Computed values

* Zr10Pb7 [P-31m]: DFT-PBEsol density of states within about 0.4 eV of the Fermi energy 0.680 states/eV per atom
* B5AlSb6 [P3m1]: optB88-vdW V/N 21 Å^3/atom
* EuAg2Ga [Pnma, orthorhombic]: PBE+U largest atomic spin magnetic moment 6.750 μ_B
* InCu3O2 [Pmma, orthorhombic]: DFT-PBEsol V/N 15 Å^3/atom
* Al2Zr2O7 [C2/m, monoclinic]: DFT-PBEsol hole effective mass m_h* harmonically averaged over directions 1.618 m₀
* β-copper monochloride, under biaxial strain of +3% in the (0001) plane: DFT-PBEsol unit cell dimension a 3.831 Å, length of lattice vector c 6.001 Å, theoretical density 4.311 g/cc, mean distance to the closest neighbouring atom 2.315 Å, min. Cl–1NN distance 2.315 Å, maximum distance from Cl to its first-shell neighbors 2.316 Å [observed: unstrained CuCl (P63mc): a = 3.91, c = 6.42 Å (high-temperature form, above 412 C); unstrained CuCl (nantokite, F-43m): density = 4.14 g/cm³ (measured specific gravity)]
* LiBiO3 (lithium bismuthate) [R-3c, rhombohedral], (0001) biaxial strain, ε_∥ = -3%, ε_⊥ = 0: DFT-PBEsol strain energy per atom 22.26 meV/atom, mean in-plane stress σ_∥ (positive = tensile) -10.10 GPa
* VTi3Si8 [Amm2, orthorhombic], at the lattice parameters of HfTi3Si8: DFT-r2SCAN mean distance to the closest neighbouring atom 2.509 Å, average V-site bond length (10 nearest neighbors) 2.671 Å
* SbNbTe4 [P-6m2], -1.2% uniaxial strain along [1-100]: DFT (LDA) V/N 27 Å^3/atom
* ZrWN2 [P-6m2, hexagonal]: DFT-PBEsol V/N 11 Å^3/atom
* SrCu2O3 [Cmmm], -2% biaxial strain in the (001) plane: DFT-PBE unit cell dimension a 3.901 Å, b-axis lattice constant 11.35 Å, length of lattice vector c 3.612 Å, theoretical density 5.457 g/cc, mean distance to the closest neighbouring atom 2.006 Å, min. Cu–1NN distance 1.874 Å [observed: SrCu2O3 (Cmmm): a = 3.93 Å (290 K, powder X-ray diffraction, on the paper's own axes)]
* stannite copper cadmium tin selenide: PET-MAD-S 1.6+D3(BJ) (machine-learned potential) V/N 24 Å^3/atom [observed: volume = 24.26 Å³/atom (diffraction)]
* CrBr2 (chromous bromide) [P-1, triclinic], under biaxial strain of +1% in the (001) plane: PBE+D3(BJ) maximum distance from Cr to its first-shell neighbors 2.532 Å, strain along the (001) plane normal -0.779 %
* Fe2S3 [R-3c], +1.6% biaxial strain in the (0001) plane: revTPSS (remark: doubtful) density of states within about 0.2 eV of the Fermi energy 0.251 states/eV per atom
* In2B2AlP5 [Cm, monoclinic]: SevenNet-l3i5 (machine-learned potential) bulk modulus K 86 GPa
* PbMg3Se2Te2 [Pm]: SevenNet-l3i5 (machine-learned potential) V/N 34 Å^3/atom